First-principles data

Compound	Symmetry	Case	Theory	Remark	Result	experiment
zirconium titanium nitride ZrTi7N8	#12	-1% biaxial strain in the (001) plane	PET-OMat-S (machine-learned potential)	-	atomic volume 9.8 Å3/atom	-
niobium molybdenum rhenium sulfide NbMo2ReS8	#44	-	PBE+D3(BJ)	-	maximum first-shell S–neighbour separation r_max 2.446 Å	-
SnSi3C2Ge2	#8	+1% uniaxial strain along [100]	PET-OMat-S (machine-learned potential)	-	E_strained − E_unstrained 1.009 meV/atom; uniaxial normal stress (compression negative) 1.949 GPa	-
KLi2CuO2	I4mm	-	DFT-PBEsol	-	ΔHf -1.34 eV/atom	-
YGa2	P6/mmm	-	DFT-r2SCAN	-	C13 34.42 GPa; C33 116.7 GPa; C44 59.48 GPa; isotropic Poisson ratio (VRH) 0.192; vL (polycrystal) 5.241 km s⁻¹; S-wave velocity of the polycrystalline material 3.236 km s⁻¹	-
montroydite (HgO)	Pnma	+1.5% shear strain between [001] and [100]	PBE+D3(BJ)	doubtful	conduction-band effective mass 1.25 m0	-
zirconium titanium oxide ZrTiO4	#11	at 9 GPa	DFT-r2SCAN	-	conduction-band effective mass 1.76 m0	-
NbZrC2	P4/mmm	-	DFT-PBEsol	-	atomic volume 11.8 Å3/atom	-
intermetallic Co5Mo3	#155	-	PET-OMat-S (machine-learned potential)	-	atomic volume 12.5 Å3/atom	-
intermetallic CuAuSn8	#21	-	DFT (LDA)	-	ρ 8.574 g/cm^3; mean nearest-neighbor separation 2.746 Å; unit-cell edge length a 6.367 Å; lattice constant b 11.55 Å; lattice parameter c 6.377 Å; ⟨dNN⟩ (Cu site, 8-fold coordination) 2.736 Å	-
rock-salt TaC	#225	at 3 GPa	revTPSS	-	atomic volume 10.9 Å3/atom	TaC (Fm-3m) at ambient pressure: volume 11.04 Å³/atom (diffraction)
RbSO2F	#11	-1% biaxial strain in the (001) plane	HSE06@PBE	-	calculated direct band gap 5.719 eV	-
tungsten molybdenum chromium nitride WMo5Cr2N8	#8	-	DFT-r2SCAN	-	D(E) averaged from about 0.4 eV below to about 0.4 eV above EF 0.425 states/eV per atom	-
Mn3Co2Ni	P-3m1	-	DFT-PBE	-	atomic volume 11.9 Å3/atom	-
barium strontium titanium sulfide BaSrTi2S6	#187	-	PET-OMAD-S (machine-learned potential)	-	ΔHf -1.68 eV/atom	-
B19′ NiTi	-	-	MEAM (force field)	doubtful: it relaxed to a cell whose proportions differ from the given one's by over 8%; without LO-TO splitting	highest optical phonon frequency at Γ 309 1/cm	-
intermetallic TiTaCoAl3	#38	-	DFT-PBEsol	-	calculated bandgap energy 0.00 eV	-
vanadium selenide VSe2	-	free-standing 2D crystal	DFT-PBEsol	-	wavenumber of the lowest-lying optical phonon at the Brillouin zone centre (negative if imaginary) 122.4 1/cm	-
zinc cadmium tin oxide ZnCdSn4O6	#8	-0.75% biaxial strain in the (010) plane	DFT-PBE	-	hole effective mass (harmonic mean over directions) 1.525 m0; E_strained − E_unstrained 0.792 meV/atom; direction-averaged in-plane stress σip (positive for tension) -0.831 GPa	-
titanium vanadium oxide TiVO4	#119	+2.4% biaxial strain in the (001) plane	DFT-PBE	-	magnetic moment per atom 0.16 μB per atom	-
iron niobium sulfide FeNbS4	#10	at 3 GPa	DFT (LDA)	-	magnetic moment per atom 0.13 μB per atom	-
Cd3Hg3Be5ZnS12	#157	-4.5% biaxial strain in the (0001) plane, other dimensions held	DFT-PBE	-	hole effective mass (harmonic mean over directions) 0.384 m0; E_strained − E_unstrained 36.88 meV/atom; direction-averaged in-plane stress σip (positive for tension) -6.823 GPa	-
Pb2GaNbO6	P4/mmm	-	DFT-PBE	-	atomic volume 13.0 Å3/atom	-
scandium aluminum oxide ScAlO3	#155	-	DFT-PBE	-	ρ 3.858 g/cm^3; mean nearest-neighbor separation 1.973 Å; unit-cell edge length a 5.107 Å; lattice parameter c 13.71 Å; ⟨dNN⟩ (Sc site, 6-fold coordination) 2.122 Å	ScAlO3 (perovskite, Pnma): density 4.28 g/cm³
rubidium sodium bismuth chloride Rb2NaBiCl6	#123	+2% biaxial strain in the (001) plane, other dimensions held	DFT (LDA)	-	E_strained − E_unstrained 5.505 meV/atom; direction-averaged in-plane stress σip (positive for tension) 1.375 GPa	-
Cu2WS2Se2	-	free-standing 2D crystal, -1.6% biaxial strain in its plane	PW91	-	calculated bandgap energy 1.48 eV	-
hafnium zirconium oxide HfZrO4	#119	on the lattice of HfTiO4	DFT-PBE	-	calculated direct band gap 4.436 eV	-
LuPb2NbO6	P4/mmm	-	DFT-PBEsol	-	ΔHf -2.25 eV/atom	-
thallium strontium lead iodide Tl2SrPbI6	#12	-1.5% biaxial strain in the (001) plane	DFT-r2SCAN	-	conduction-band effective mass 0.36 m0	-
Ge2ZrHfO6	#25	-	DFT-r2SCAN	doubtful	hole effective mass (harmonic mean over directions) 0.744 m0	-
Ge2Pb3C3Sn2	#156	-	DFT (LDA)	-	D(E) averaged from about 0.2 eV below to about 0.2 eV above EF 0.220 states/eV per atom	-
Al2CS	#160	-3.6% biaxial strain in the (0001) plane	DFT-PBEsol	-	atomic volume 14.6 Å3/atom	-